cubic indium gallium phosphide (In₃GaP₄) in P4̄3m
functional: MACE-MPA-0 (machine-learned potential)
V/N: 25.2 Å³/atom

rhombohedral lanthanum gallium scandium oxide (La₂GaScO₆) in R3̄
functional: LDA
V/N: 12.0 Å³/atom

trigonal sodium silver chloride (NaAgCl₂) in P3̄m1, -2.25% (0001) biaxial strain
functional: LDA
V/N: 19.9 Å³/atom

tetragonal scandium copper cobalt sulfide (ScCuCo₂S₄) in P4/mmm
functional: SevenNet-0 (machine-learned potential)
remark: doubtful: it relaxed to a cell whose proportions differ from the given one's by over 8%
V/N: 16.3 Å³/atom

TiNi2Al3 in P-3m1
functional: EAM (force field)
remark: doubtful: it relaxed to a cell whose proportions differ from the given one's by over 8%
V/N: 15.2 Å³/atom

CuAu-ordered AlGaAs₂
functional: LDA
V/N: 22.3 Å³/atom

greenockite (cadmium(II) sulfide), uniaxially strained by +3% along [112̄0]
functional: Stillinger-Weber (force field)
V/N: 25.3 Å³/atom
observed: unstrained CdS (P63mc): volume 25.12 Å³/atom (diffraction)

tetragonal ZnBa₃P₂S in P4/mmm, under 0.5 GPa pressure
functional: PET-MAD-S 1.6 (machine-learned potential)
V/N: 33.0 Å³/atom

orthorhombic tantalum niobium nitride (TaNbN₂) in Imm2, +3% (001) biaxial strain
functional: rev-vdW-DF2
V/N: 11.4 Å³/atom

tetragonal rubidium bismuth arsenide (Rb₆BiAs) in P4/mmm
functional: MACE-MPA-0 (machine-learned potential)
V/N: 42.4 Å³/atom

trigonal Hg₂SSe in P3m1
functional: Stillinger-Weber (force field)
V/N: 26.6 Å³/atom

TaNb2P3 in Cm, Cm order with 25% unlike pairs
functional: PET-OMat-S (machine-learned potential)
V/N: 16.1 Å³/atom

tetragonal InTlClBr in P4mm
functional: GGA-PBEsol
V/N: 27.9 Å³/atom

rhombohedral lithium bismuth niobium oxide (Li₂BiNbO₆) in R3̄
functional: PET-MAD-S 1.6 (machine-learned potential)
V/N: 11.1 Å³/atom

B2 MgAg in Pm-3m
functional: r²SCAN
V/N: 18.0 Å³/atom
observed: volume 16.85 Å³/atom (diffraction)

monoclinic zirconium oxide in P2₁/c, +1.6% (100) biaxial strain
functional: rigid-ion Morse (force field)
V/N: 12.1 Å³/atom
observed: unstrained ZrO2 (P21/c): volume 11.73 Å³/atom (298 K, diffraction)